When osmium monoboride (OsB) in P6₃/mmc is calculated with DFT (r2SCAN), the ρ is 16.15 g cm⁻³, the E_coh is 7.06 eV/atom and the electronic density of states at the Fermi level N(E_F) is 0.48 per eV per atom. We ran DFT (r2SCAN) on Ag₃Yb₅ in I4/mcm and found that its volume per atom is 27.2 A^3/atom. As measured, it has a volume of 29.33 Å³/atom (diffraction). We ran r²SCAN+rVV10 on PbTl₂Br₄ in I4̄2d and found that its formation enthalpy is -0.99 eV/atom. When tetragonal cesium tin bromide is calculated with r²SCAN+rVV10, the ρ is 4.29 g cm⁻³, the signed distance to the hull of all other phases (positive above) is 1 meV atom⁻¹ and the E_coh is 3.09 eV/atom. When Nb₂CuNaS₄ in P2/m is calculated with DFT (r2SCAN), the formation enthalpy is -1.20 eV/atom. When cesium nickel fluoride (CsNiF₃) in Pm3̄m is calculated with r²SCAN+U, the ρ is 5.61 g cm⁻³. When La2MgMoO6 in P-1 is calculated with r²SCAN+U, the ρ is 6.47 g cm⁻³ and the signed distance to the hull of all other phases (positive above) is -8 meV atom⁻¹. We ran r²SCAN+rVV10 on AgRbSe in P4/nmm and found that its ρ is 5.49 g cm⁻³, its signed distance to the hull of all other phases (positive above) is 24 meV atom⁻¹ and its E_coh is 3.01 eV/atom. When SnLaSe in P4/nmm is calculated with r²SCAN+rVV10, the calculated electronic band gap is 0.00 eV. When As₂P₁₂Se₆ in P1 is calculated with r²SCAN+D4, the lattice energy is 218.7 kJ/mol. When Tl2CdI2Cl2 in I4/mmm is calculated with DFT (r2SCAN), the formation enthalpy is -1.02 eV/atom. We ran derived from G0W0@HSE06 on Rb2LiVS4 in Fddd and found that its ΔE_g (G₀W₀ − HSE06) is 0.88 eV. When KAlMo2O8 in P-3m1 is calculated with DFT (r2SCAN), the formation enthalpy is -2.44 eV/atom. When Al₃Rh₄ in R3̄ is calculated with DFT (r2SCAN), the ρ is 8.73 g cm⁻³, the signed distance to the hull of all other phases (positive above) is 50 meV atom⁻¹, the E_coh is 5.60 eV/atom and the electronic density of states at the Fermi level N(E_F) is 0.54 per eV per atom. We ran hybrid DFT (HSE06) on AlCuNa₂P₂ in P4̄m2 and found that its calculated electronic band gap is 1.50 eV. We ran DFT (PBE) on Re₃S₃I₂Cl in P1̄ and found that its ρ is 4.56 g cm⁻³ and its E_coh is 4.57 eV/atom. We ran DFT (r2SCAN) on vanadium tetrafluoride (VF₄) in P2₁/c and found that its formation enthalpy is -3.11 eV/atom. As measured, it has a formation enthalpy of -335.4 kcal/mol (298 K). We ran DFT (r2SCAN) on GdPt5B2 in C2/m and found that its volume per atom is 15.1 A^3/atom. We ran r²SCAN+rVV10 on AuCs₂ICl₆ in C2/m and found that its ρ is 3.96 g cm⁻³ and its E_coh is 2.75 eV/atom. When ScCaCs₂I₆ in P6̄m2 is calculated with r²SCAN+rVV10, the first-step mass loss due to I release is 22.8 %. We ran r²SCAN+U on Zr₂FeNaF₁₁ in C2/m and found that its volume per atom is 14.4 A^3/atom. As measured, it has a volume of 14.17 Å³/atom (293 K, diffraction). We ran DFT (r2SCAN) on PbPd₆Gd in Fm3̄m (remark: the magnetic order is undecided) and found that its total magnetic moment per atom is 0.90 μB/atom. We ran r²SCAN+U on NpNiBi₂AcO₉ in P2₁ and found that its formation enthalpy is -2.24 eV/atom. When BiHg3I3 in P31m is calculated with hybrid DFT (HSE06), the calculated electronic band gap is 1.24 eV.